Computed values

At the HSE06 level, Mg$_3$(PO$_4$)$_2$ (space group R-3m, no. 166) shows a calculated direct band gap of 6.95 eV.

At the HSE06 level, Au$_2$Ga$_2$Te$_3$Se (space group C2, no. 5) shows a calculated direct band gap of 0.24 eV and a calculated band gap with SOC of 0.10 eV.

According to HSE06, wurtzite MgTe (space group P6$_3$mc, no. 186) has a calculated direct band gap of 3.38 eV and a calculated band gap with SOC of 3.09 eV. In the lab, it shows a band gap of 3.49 eV (β, wurtzite, direct).

At the HSE06 level, SrPr$_2$O$_4$ (space group Pnma, no. 62) (remark: 4f levels left out) shows a calculated direct band gap of 4.66 eV and a calculated band gap with SOC of 4.63 eV.

At the HSE06 level, stibnite Sb$_2$S$_3$ shows a calculated direct band gap of 1.95 eV. Measurements on it find a smallest direct gap of 1.72 eV (single crystal, direct, optical absorption).

At the HSE06 level, ZnGa$_2$Ge$_3$Te$_2$ (space group C2, no. 5) shows a calculated direct band gap of 0.81 eV and a calculated band gap with SOC of 0.61 eV.

At the HSE06 level, Ag$_2$ZnScF$_7$ (space group Imm2, no. 44) shows a calculated direct band gap of 4.06 eV.

According to r2SCAN+rVV10, ilmenite-type MgSnO$_3$ (space group R-3, no. 148) has a calculated direct band gap of 3.74 eV.

At the HSE06 level, Ca2HgZnSe4 (space group I-42m) shows a calculated direct band gap of 2.11 eV.

At the HSE06 level, Cs$_2$TiO$_3$ (space group Cmcm, no. 63) shows a calculated direct band gap of 5.12 eV, a calculated band gap with SOC of 5.01 eV, a crystallographic density D$_x$ of 5.03 g/cm3 and an E$_{compound}$ − E$_{competing}$ phases of 40 meV atom⁻¹.

According to HSE06, CuInSnS4 (space group I-4) has a calculated direct band gap of 1.82 eV. Experiment gives CuInSnS4 (I-4) a band gap of 1.4 eV (nanostructure, UV-vis absorption).

According to HSE06, AgZnInSe3 (space group Cm) has a calculated direct band gap of 0.92 eV and a calculated band gap with SOC of 0.90 eV.

At the HSE06 level, LaMnSbO6 (space group P312) shows a calculated direct band gap of 4.48 eV, a crystallographic density D$_x$ of 5.79 g/cm3 and an E$_{compound}$ − E$_{competing}$ phases of -43 meV atom⁻¹.

According to HSE06, AcBiO3 (space group P21/c) has a calculated direct band gap of 2.66 eV.

At the HSE06 level, Ag$_3$F$_8$ (space group P2$_1$/c, no. 14) shows a calculated direct band gap of 2.49 eV.

According to HSE06, RbInH$_2$ (space group Cmcm, no. 63) has a calculated direct band gap of 1.57 eV.

According to HSE06, RaTi$_2$O$_5$ (space group Pnma, no. 62) has a calculated direct band gap of 5.13 eV, a calculated band gap with SOC of 4.96 eV, a crystallographic density D$_x$ of 5.63 g/cm3 and an E$_{compound}$ − E$_{competing}$ phases of -24 meV atom⁻¹.

At the HSE06 level, NaBS$_2$ (space group R-3c, no. 167) shows a calculated direct band gap of 3.43 eV.

According to HSE06, Na$_2$CaSnS$_4$ (space group I-4, no. 82) has a calculated direct band gap of 3.67 eV and a calculated band gap with SOC of 3.61 eV.

According to HSE06, Hf$_3$SnO$_8$ (space group P1, no. 1) has a calculated direct band gap of 5.37 eV and a calculated band gap with SOC of 5.34 eV.

According to HSE06, Ga$_2$SeS$_5$ (space group P1, no. 1) has a calculated direct band gap of 2.19 eV.

At the r2SCAN level, Rb$_4$PrBi(IO$_3$)$_{10}$ (space group C2, no. 5) (remark: 4f levels left out) shows a calculated direct band gap of 3.58 eV.

At the HSE06 level, BiInSe$_3$ (space group R3m, no. 160) shows a calculated direct band gap of 1.27 eV.

At the HSE06 level, Ba$_2$CuO$_2$I (space group P2$_1$/m, no. 11) shows a calculated direct band gap of 3.92 eV and a calculated band gap with SOC of 3.90 eV.